Simulation summary

At the PBE+D3(BJ) level, Bi2Te3 [R-3m] shows an average volume per atom of 33.6 Å3/atom. In experiments on Bi2Te3 (R-3m), the volume is 33.95 Å³/atom (diffraction). According to PBE, a TiBi$_{2}$AlO$_{6}$(11$\bar{2}$0) slab [R$\bar{3}$] (film 8.3 angstroms in thickness) has a work function Φ of 4.21 eV. At the rSCAN level, InW [Pm-3m] shows a near-Fermi-level density of states (DOS, window half-width ≈ 0.4 eV) of 0.948 states/eV per atom, an orientationally averaged unscreened plasma frequency of 6.426 eV and a direction-averaged ρλ of 7.346 10⁻¹⁶ Ω m². At the LDA level, the point defect Cd$_{\mathrm{Ga}}$ (site 2 of 2) in Ga$_{2}$AlAs$_{3}$ [P6$_{3}$mc] (1 in every 12 substituted) (remark: doubtful: it includes the strain energy of another functional's geometry) shows an energy of substitution of 1.12 eV.